Q: What does r2SCAN+U give for O4SiV2 (Fd-3m, no. 227)?
A: The net magnetization is 0.0 μB/atom.

Q: What does r2SCANh give for BaHfSe3 (Pnma, no. 62)?
A: The E_form is -2.0 eV/atom.

Task: estimate the DFT-r2SCAN result for Nb4Si (R32, no. 155) (spin-paired calculation).
Answer: E_form -0.3 eV/atom

Task: estimate the DFT-r2SCAN result for BMn2 (P6_222, no. 180).
Answer: E_form -0.3 eV/atom
When BMn2 (tetragonal, I4/mcm) is measured, the formation enthalpy is -91.6 kJ/mol, or -0.316 eV/atom (298 K).

Task: estimate the DFT-r2SCAN result for the (10-11) face of FeSb6Ti5 (P-3m1, no. 164).
Answer: specific surface energy 1.2 J/m²

Task: estimate the r2SCAN+U result for Cu3FeO3 (Amm2, no. 38).
Answer: net magnetic moment per magnetic atom with unconstrained spin directions 0.00 μB

Q: What does DFT-r2SCAN give for O6RuY2Zn (P2_1/c, no. 14)?
A: The atomic volume is 11 A^3/atom.

Q: What does DFT-r2SCAN give for CsH6IrMn (P2_13, no. 198)?
A: The net magnetization is 0.0 μB/atom.

Task: estimate the DFT-r2SCAN result for B2Co3 (Pnma, no. 62) (remark: the magnetic order is undecided).
Answer: maximum atomic magnetic moment μ_max 1.47 μB, μ0M 0.00 T, absolute spin polarisation at the Fermi level 0.00 % and energy by which FM order is favored over the best competing order -5 meV per magnetic atom

Q: What does r2SCAN+rVV10 give for CaO12Sn3Ta2 (C2/c, no. 15)?
A: The crystal density is 7.16 g/cm3 and the cohesive energy per atom is 6.12 eV/atom.

Task: estimate the DFT-r2SCAN result for O3Sr2Ti (Immm, no. 71).
Answer: atomic volume 15 A^3/atom

Task: estimate the DFT-r2SCAN result for Mg2Ti3 (Cmcm).
Answer: computed band-gap energy 0.0 eV

Q: What does DFT-r2SCAN give for As2Mn2Tl (I4/mmm, no. 139)?
A: The crystal density is 6.93 g/cm3, the signed distance to the hull of all other phases (positive above) is 58 meV per atom, the cohesive energy per atom is 3.16 eV/atom and the density of states at the Fermi level is 0.24 per eV per atom.

Task: estimate the r2SCAN+rVV10 result for AgGeSiTe4 (P2/c, no. 13) (spin-paired calculation).
Answer: crystal density 5.41 g/cm3 and cohesive energy per atom 3.21 eV/atom

Task: estimate the DFT-r2SCAN result for ClF3Ge2 (P2_12_12_1, no. 19).
Answer: E_form -1.9 eV/atom

Task: estimate the DFT-r2SCAN result for CaMg2Be6Al3N9 (P63).
Answer: atomic volume 9 A^3/atom

Q: What does DFT-r2SCAN give for LaV3SiBi (Pmm2)?
A: The E_form is -0.6 eV/atom.

Task: estimate the r2SCAN+rVV10 result for Au5MoP4 (Cmc2_1, no. 36).
Answer: crystal density 11.76 g/cm3, signed distance to the hull of all other phases (positive above) 118 meV per atom, cohesive energy per atom 4.03 eV/atom and density of states at the Fermi level 0.29 per eV per atom

Q: What does DFT-r2SCAN give for B6C8Mg3 (C222_1, no. 20)?
A: The net magnetization is 0.0 μB/atom.

Q: What does DFT-r2SCAN give for the (010) face of Al4Be15O21 (Cm, no. 8)?
A: The ionisation energy is 7.0 eV.

Task: estimate the DFT-r2SCAN result for ZnAl3O5 (P-1).
Answer: E_form -2.9 eV/atom

Q: What does DFT-r2SCAN give for NaCoAs (P4/nmm)?
A: The shear modulus μ is 31 GPa and the E-modulus is 76 GPa.

Q: What does PBEsol+DMFT at 600 K with U = 7.3 eV and a fixed double counting give for Fe5GeSi4 (R-3m) (u: 7.3, double counting: fixed, bands: pbesol, kelvin: 600)?
A: The DMFT magnetic-ion character of the band-edge states (lesser of the two edge values, 0 if there is no gap or a broad band defines it) is 0.00 %.

Q: What does r2SCAN+rVV10 give for As3CrFe3 (C2/m, no. 12)?
A: The net magnetization is 0.0 μB/atom.

Q: What does SCAN give for F2I2Si (Fmm2, no. 42)?
A: The atomic volume is 32 A^3/atom.

Task: estimate the r2SCAN+rVV10 result for AgCuF6S (Cmcm, no. 63).
Answer: crystal density 4.14 g/cm3, signed distance to the hull of all other phases (positive above) 230 meV per atom and cohesive energy per atom 3.17 eV/atom

Task: estimate the DFT-r2SCAN result for Ge2N5TiZr (P2/c, no. 13).
Answer: net magnetization 0.0 μB/atom

Task: estimate the r2SCAN+U result for CoCuFeNiO4 (P2_1/m, no. 11).
Answer: crystal density 5.71 g/cm3 and signed distance to the hull of all other phases (positive above) 43 meV per atom

Task: estimate the DFT-r2SCAN result for GeMoO5 (Ima2, no. 46).
Answer: crystal density 4.17 g/cm3 and cohesive energy per atom 5.29 eV/atom

Q: What does DFT-r2SCAN give for Fe4Ni2Pt (Cmmm)?
A: The E_form is -0.2 eV/atom.

Q: What does DFT-r2SCAN give for ilmenite-type NaNbO3 (R-3, no. 148)?
A: The computed direct gap Eg^dir is 4.57 eV.
Experiment gives NaNbO3 (Pbcm) a smallest direct gap of 4.45 eV (295 K, spectroscopic ellipsometry).

Task: estimate the DFT-r2SCAN result for Ge2W (I4/mmm, no. 139) (spin-paired calculation).
Answer: E_form 0.1 eV/atom